DFT results

formula; symmetry; system; method; result; observed
BaSrHf2O6; R3; -; DFT-PBEsol; static ε_r 14; -
GdKO2; R-3m; -; HSE12s; V/N 19 Å³ per atom; -
MgTiRhTl; F-43m; -; DFT-HSE06; calculated min. direct gap 1.517 eV; -
rhombohedral Ba₃NiO₄; #167; +1.2% uniaxial strain along [11-20]; rigid-ion Morse (force field); lowest optical-branch frequency at the BZ center (negative for an imaginary mode) 40.03 1/cm; -
LiScBr4; P2/m; -; PET-OMAD-S+D3(BJ) (machine-learned potential); "polycrystalline shear modulus in the Voigt-Reuss-Hill approximation 11.24 GPa; Young's modulus E in the Hill approximation 28.53 GPa; ν_VRH 0.269"; -
orthorhombic AuSn₂; #58; -; LDA (VWN); calculated band gap 0.0 eV; AuSn2 (Pbca): band gap = 0 eV (a metal, no gap)
tetragonal SrNi₂Si₂N; #139; +2% uniaxial strain along [100]; DFT-r2SCAN; "average DOS within approximately ±0.2 eV of the Fermi level 0.327 states/eV per atom; strain energy E_s 2.262 meV per atom; uniaxial stress (+ tensile, − compressive) 2.583 GPa"; -
tetragonal ordered Mg₀.₅Zn₀.₅Te; #115; -2.4% uniaxial strain along [001]; DFT-PBEsol; "lowest optical-branch frequency at the BZ center (negative for an imaginary mode) 53.73 1/cm; mean phonon thermal conductivity κ_ph at a temperature of 300 K 8.873 W/m-K; 300 K lattice thermal conductivity (LTC) transverse to the c axis 9.613 W/m-K; κ_L along the c axis at room temperature 7.392 W/m-K; average κ_L at room temperature (isotopically pure) 9.154 W/m-K"; -
triclinic Ba₄Sr₂Se₃Te₃; #2; -; DFT-r2SCAN; "density 4.865 g/cm^3; mean nearest-neighbor separation 3.291 angstrom; a 8.245 angstrom; lattice constant b 8.245 angstrom; c-axis length 8.259 angstrom; average distance between Ba and its 6 nearest neighbours 3.397 angstrom"; -
orthorhombic calcium thiogallate; #66; -; r²SCAN+D3(BJ)-ATM; formation energy -1.4 eV/atom; -
orthorhombic In₄NAs₃; #38; -1.5% biaxial strain in the (001) plane; DFT-HSE06; "strain energy E_s 2.946 meV per atom; half-trace of the in-plane stress tensor (compression negative) -1.260 GPa"; -
tetragonal K₂TeCl₄; #139; -; DFT-HSE06; calculated band gap 3.0 eV; -
BaAg2Sn2; I4/mmm; -1.5% biaxial strain in the (100) plane; DFT-HSE06; V/N 27 Å³ per atom; unstrained BaAg2Sn2 (I4/mmm): volume = 26.26 Å³/atom (diffraction)
tetragonal MgZn₂S₂Se; #119; -; DFT (LDA); V/N 21 Å³ per atom; -
cubic K₂AuI; #225; -; SCAN+rVV10; conduction-band effective mass 0.43 m0; -
monoclinic Y₂PtGa₃; #8; -; DFT (LDA); average DOS within approximately ±0.2 eV of the Fermi level 0.460 states/eV per atom; -
tetragonal Bi₂O₂ClBr; #99; -; DFT-PBEsol; V/N 20 Å³ per atom; -
hexagonal Cd₃Ag₃Al₂; #189; -; DFT-r2SCAN; average DOS within approximately ±0.2 eV of the Fermi level 0.273 states/eV per atom; -
tetragonal CrFe₂ScN; #123; on the lattice of MoFe2ScN; DFT-r2SCAN; "mean nearest-neighbor separation 2.158 angstrom; mean bond length between the Cr site and its 2 nearest neighbours 2.056 angstrom"; -
monoclinic Rb₂CaCd₂Te₄; #12; on the lattice of Cs2CaCd2Te4; DFT-HSE06; calculated band gap 2.2 eV; -
monoclinic Zr₂GaN; #12; -; DFT-r2SCAN; average DOS within approximately ±0.4 eV of the Fermi level 0.365 states/eV per atom; -
orthorhombic LaSc₄P₄As; #44; -; DFT-PBEsol; bulk modulus B 92 GPa; -
YAgTe2; P-3m1; -; EV93; "average ε_∞ 11.86; static refractive index n(0) averaged over directions 3.444"; -
tetragonal MnCo₂AuN; #123; -; DFT-HSE06; formation energy -0.3 eV/atom; -